Formula; Symmetry; System; Method; Remark; Result; experiment
Cu2Al2SbPCl2; C2; +1.6% biaxial strain in the (100) plane; GGA-PBE; -; "a-axis length 12.31 Å; b-axis lattice constant 5.857 Å; c-axis length 6.585 Å; ρ_calc 3.189 g cm⁻³; avg. NN distance r_NN 2.306 Å; smallest first-neighbour distance of copper 2.206 Å"; -
Ni3Fe; I4/mmm; -; GGA-PBE; -; total magnetic moment per atom 1.15 μB/atom; Ni3Fe (Cu3Au type, Pm-3m): saturation moment per atom 1.2 μB (ordered, approximate)
HfCd₂; P6₃/mmc, No. 194; biaxial ε_∥ = +2%, (0001) plane; GGA-PBEsol; -; theoretical VBM–CBM gap 0.00 eV; -
CdSnSbBi; Pmm2; -; rev-vdW-DF2; -; mean atomic volume 28.6 Å³ per atom; -
ordered PtS₀.₅Se₁.₅; P2₁/m, No. 11; -; DFT-LDA; -; mean atomic volume 19.1 Å³ per atom; -
YAlO3; C2/m; -; MACE-MPA-0 (machine-learned potential); -; mean atomic volume 12.1 Å³ per atom; YAlO3 (P63/mmc): volume 12.34 Å³/atom (diffraction)
Cd₅SnS₅Se; P3m1, No. 156; at 0.5 GPa; GGA-PBE; -; mean atomic volume 27.6 Å³ per atom; -
TiSSe; -; sheet; DFT-LDA; -; mean density of states in a window of roughly ±0.2 eV centred on E_F 0.244 states/eV per atom; -
WGeSi; C2/m; +2.4% biaxial strain in the (010) plane, other dimensions held; r²SCAN; -; "avg. NN distance r_NN 2.647 Å; smallest first-neighbour distance of germanium 2.658 Å; longest Ge bond length in the first coordination shell 2.873 Å"; -
Ba₂ZrTiO₆; P4mm, No. 99; biaxial ε_∥ = -3.6%, (001) plane; PBEsol+U; doubtful; m_h* (harmonic average over directions) 1.512 m0; -
Pd4InGa; P-6m2; -; MACE-MPA-0 (machine-learned potential); without LO-TO splitting; highest Γ-point phonon frequency 213 cm⁻¹; -
Y₂InGaO₆; R3, No. 146; keeping the Sc₂InGaO₆ lattice; MACE-MPA-0 (machine-learned potential); without LO-TO splitting; highest Γ-point phonon frequency 693 cm⁻¹; -
GaAl6PAs6; Imm2; -; GGA-PBE; -; mean atomic volume 23.2 Å³ per atom; -
La₂YAl₃O₉; P3̄m1, No. 164; -; r²SCAN; -; E_form -3.58 eV atom⁻¹; -
RbNiF₃; Pm3̄m, No. 221; -; GGA-PBEsol; -; mean atomic volume 13.1 Å³ per atom; RbNiF3 (P63/mmc): volume 14.09 Å³/atom (diffraction)
Li2VCrO4; C2/m; -1.5% uniaxial strain along [001]; GGA-PBE; -; mean atomic volume 8.8 Å³ per atom; -
AlBN₂; P4̄m2, No. 115; biaxial ε_∥ = +1%, (100) plane; PET-OMAD-S+D3(BJ) (machine-learned potential); -; "E_strain 3.343 meV/atom; ⟨σ_∥⟩ (tension positive) 6.514 GPa"; -
In3ScAl2N6; P31m; -; GGA-PBEsol; -; E_form -0.75 eV atom⁻¹; -
Pb₃ZrTi₂O₉; P4mm, No. 99; biaxial ε_∥ = -1.2%, (100) plane; GGA-PBE; -; "c-axis length 13.97 Å; ρ_calc 7.410 g cm⁻³; avg. NN distance r_NN 2.032 Å; smallest first-neighbour distance of oxygen 1.743 Å; longest O bond length in the first coordination shell 2.079 Å; perpendicular strain ε_⊥ along the (100) normal 0.899 %"; -
TaIr₃; Pm3̄m, No. 221; keeping the ZrIr₃ lattice; PET-OMat-S (machine-learned potential); -; bulk modulus B 264 GPa; -
InY6Li; P-6m2; -; PET-MAD-S 1.6 (machine-learned potential); -; elastic stiffness c44 15.16 GPa; -
FePd; R-3m; -1% biaxial strain in the (0001) plane; GGA-PBEsol; -; perpendicular strain ε_⊥ along the (0001) normal 0.699 %; -
Fe₄C₂AsCl; P6̄m2, No. 187; -; GGA-PBEsol; -; total magnetic moment per atom 0.54 μB/atom; -
AgIn; C2/m, No. 12; biaxial ε_∥ = +1.5%, (001) plane; r2SCAN+SOC; -; mean atomic volume 21.4 Å³ per atom; -
NaSb; P4/mmm; +2% biaxial strain in the (001) plane; GGA-PBEsol; -; lowest q = 0 optical phonon frequency ν_opt (minus sign if imaginary) 108.2 cm⁻¹; -
BiPb₂NbO₆; Amm2, No. 38; -; HSE06@PBE; -; theoretical VBM–CBM gap 2.45 eV; -
Fe₃Ni; Pm3̄m, No. 221; -; MS2; doubtful; "mean density of states in a window of roughly ±0.2 eV centred on E_F 1.305 states/eV per atom; ⟨v_F⟩ 3.155 10⁵ m/s"; -
NaF; P6₃/mmc, No. 194; -; DFT-LDA; -; "ρ_calc 2.491 g cm⁻³; avg. NN distance r_NN 2.195 Å; a-axis length 3.801 Å; c-axis length 4.472 Å; closest interatomic contact involving sodium 2.195 Å"; NaF (NaCl structure, Fm-3m): density 2.802 g/cm³
ZrOS; I4̄m2, No. 119; -; MACE-MPA-0 (machine-learned potential); -; mean atomic volume 19.3 Å³ per atom; ZrOS (P213): volume 15.40 Å³/atom (diffraction)
Sr₂GaNbO₆; P4/mmm, No. 123; under +1.2% shear between [100] and [001]; HSE06@PBE; -; theoretical VBM–CBM gap 2.83 eV; unstrained Sr2GaNbO6 (I4/m): band gap 3.8 eV (powder, diffuse reflectance)
ScAlN2; C2/m; -; GGA-PBEsol; -; mean atomic volume 9.9 Å³ per atom; -
ordered W₀.₅Mo₀.₅Te₂; -; sheet, both in-plane lattice constants changed by -0.8%; PET-OMat-S (machine-learned potential); -; lowest q = 0 optical phonon frequency ν_opt (minus sign if imaginary) 72.27 cm⁻¹; -